| Crystal | Symmetry | System | Method | Remark | Result | experiment |
|---|---|---|---|---|---|---|
| ordered AlSb0.25As0.75 | P-43m | - | r2SCAN | - | rate of change of band-gap energy with temperature at 300 K -0.34 meV/K; band gap ZPR -64 meV; band gap renormalization at 300 K -134 meV; ΔEg (0 K → 300 K) -70 meV; Tr(ε∞)/3 8.80 | - |
| HfGeSe | P4/nmm | - | PBEsol with spin–orbit coupling | - | λe-ph 0.14; relative contribution of the three lowest phonon branches to λ 18 %; superconducting transition temperature 0.00 K; Tc (anisotropic) 0.00 K; Sommerfeld constant γ including the electron-phonon factor (1 + λ) 1.1 mJ/(K² mol of formula units); sum of the spin-up and spin-down DOS at the Fermi energy 0.13 per eV per atom | - |
| NpBr3 | P63/m | - | r2SCAN+rVV10 | - | avg. on-site spring constant k of Np 104 N/m; avg. on-site spring constant k of Br 68 N/m | - |
| BaAlH5 | Pna21 | at 300 K | r2SCAN | - | lattice component of thermal conductivity (κl) 2.4 W/(m K); lattice thermal conductivity without isotope scattering 2.4 W/(m K); κL at 100 nm grain size 1.8 W/(m K); phonon thermal diffusivity 1.5 mm²/s; isochoric heat capacity per unit volume 1.61 MJ/(m³ K); specific-heat-weighted anharmonic phonon linewidth in percent of frequency 3.9 | - |
| Ca2ZrO4 | Pbam | - | r2SCAN | - | Fröhlich coupling constant α for electrons 3.00; polaronic binding energy of a conduction electron 223 meV; effective mass of the electron polaron 2.0 m₀; Fröhlich coupling constant α for holes 6.04; average LO phonon energy 71 meV | - |
| NbOBr3 | P-421m | electrons | HSE06 with spin–orbit coupling | The electrons are so heavy that they may hop rather than move in bands, which the calculation assumes | thermoelectric power (TEP) at 600 K with doping of 1e+18 per cubic centimetre -744 μV K⁻¹; thermoelectric power (TEP) at 600 K with doping of 1e+19 per cubic centimetre -546 μV K⁻¹; thermoelectric power (TEP) at 600 K with doping of 1e+20 per cubic centimetre -349 μV K⁻¹; thermoelectric power (TEP) at 600 K with doping of 1e+21 per cubic centimetre -160 μV K⁻¹ | - |
| Ca4Al2Si2O11 | C2 | - | r2SCAN | - | rms displacement u_rms of Si along [100] at T = 298 K 0.062 Å; root-mean-square displacement of silicon atoms along b at 298 K 0.060 Å; root mean square atomic displacement (Si, ∥ c, 298 K) 0.055 Å; rms displacement u_rms of O along [100] at T = 298 K 0.089 Å; root-mean-square displacement of oxygen atoms along b at 298 K 0.086 Å; root mean square atomic displacement (O, ∥ c, 298 K) 0.082 Å | - |
| Sr2NF | Fd-3m | electrons | HSE06 with spin–orbit coupling | - | maximum PF/τ at 300 K 2.5 ×10¹⁰ W/(m K² s); maximum PF/τ at 600 K 9.9 ×10¹⁰ W/(m K² s); maximum PF/τ at 900 K 26 ×10¹⁰ W/(m K² s) | - |
| Ba6Mg7F26 | Immm | - | r2SCAN | - | mean vibrational wavenumber of the Ba sublattice 100 cm-1; mean vibrational wavenumber of the Mg sublattice 359 cm-1; mean vibrational wavenumber of the F sublattice 271 cm-1 | - |
| NaB3H8 | Pmn21 | - | HSE06 | - | high-frequency dielectric constant 2.69; index of refraction 1.64; birefringence Δn 0.067; normal-incidence reflectance below the band gap 0.059; electronic part of the polarisability (αel) 8.27 Å³ per formula unit | - |
| Rb2NbCl6 | I4/mmm | - | r2SCAN+rVV10 | has imaginary modes; without LO-TO splitting | highest phonon wavenumber at q = 0 (without LO–TO splitting) 343 cm-1 | - |
| WO2(TeO3) | Cc | - | r2SCAN | - | position of the strongest infrared absorption band 618 cm-1; IR intensity of the most intense mode 2461 km/mol; infrared intensity sum 11634 km/mol; maximum polar LO phonon wavenumber 997 cm-1 | - |
| barium metatitanate (BaTiO3) | C2/c | at 300 K | r2SCAN | - | phononic part of the thermal conductivity for heat flow along the crystallographic a axis 1.2 W/(m K); κ_lat (b axis) 1.2 W/(m K); c-axis lattice thermal conductivity 2.5 W/(m K) | BaTiO3 (P4mm): thermal conductivity 4.2 W/(m K) (single crystal, in the basal plane, 295 K, scanning thermal microscopy), thermal conductivity 4 W/(m K) (along c, 300 K, steady state) |
| Ca2GeSiN4 | I-4 | - | r2SCAN | - | position of the strongest infrared absorption band 636 cm-1; IR intensity of the most intense mode 2717 km/mol; infrared intensity sum 8734 km/mol; maximum polar LO phonon wavenumber 936 cm-1 | - |
| Ca3Se2S | Immm | - | r2SCAN+rVV10 | without LO-TO splitting | highest phonon wavenumber at q = 0 (without LO–TO splitting) 235 cm-1 | - |
| Sc2O2(SeO3) | P21/c | at 300 K | r2SCAN | - | wavenumber below which modes carry 50% of the heat in a polycrystal with 100 nm grains 67 cm-1; wavenumber below which modes carry 90% of the heat in a polycrystal with 100 nm grains 288 cm-1 | - |